Calculated properties

When Ca2MgN2 (I4/mmm) is calculated with PBE, the volume is 17.2 Å³ per atom.
We ran r2SCAN on Cd₃ZnTe₂Se₂ (P2₁) and found that its volume is 30.0 Å³ per atom.
When Ti2NbRh (Fm-3m) is calculated with r2SCAN, the volume is 15.7 Å³ per atom.
We ran rev-vdW-DF2 on RbRuP (P4/nmm) and found that its volume is 29.1 Å³ per atom.
We ran r2SCAN on Li3MnSnP3 (Pmmn) and found that its volume is 18.7 Å³ per atom.
We ran r2SCAN on silver perrhenate (I4₁/amd) and found that its volume is 15.8 Å³ per atom. Measurements on AgReO4 (I41/a) find a volume of 14.18 Å³/atom (297 K, diffraction).
When Eu₂CdN₂ (I4/mmm) is calculated with r2SCAN, the volume is 17.7 Å³ per atom.
We ran r²SCAN+U on Ba2TiReO6 (Cmcm) and found that its volume is 13.0 Å³ per atom.
When CaIr₂B (P6₂22) is calculated with PBE, the volume is 15.9 Å³ per atom.
When CoCrMoO₆ (P-42₁m) is calculated with r2SCAN, the volume is 9.8 Å³ per atom.
We ran r²SCANh on Sr₅CaGe₂H₄ (Amm2) and found that its volume is 24.6 Å³ per atom.
We ran r2SCAN on Li₃Eu₃Pb₂Bi (P-6m2) and found that its volume is 27.5 Å³ per atom.
When VWN2 (Pbcm) is calculated with r2SCAN, the volume is 9.8 Å³ per atom.
We ran r2SCAN on AlB2-type gadolinium disilicide and found that its volume is 19.4 Å³ per atom.
We ran r²SCAN+rVV10 on CsAu3O2 (Cmcm) and found that its volume is 22.0 Å³ per atom.
We ran r2SCAN on C40 VSi2 (P6222) and found that its volume is 12.5 Å³ per atom. In experiments on it, the volume is 12.82 Å³/atom (diffraction).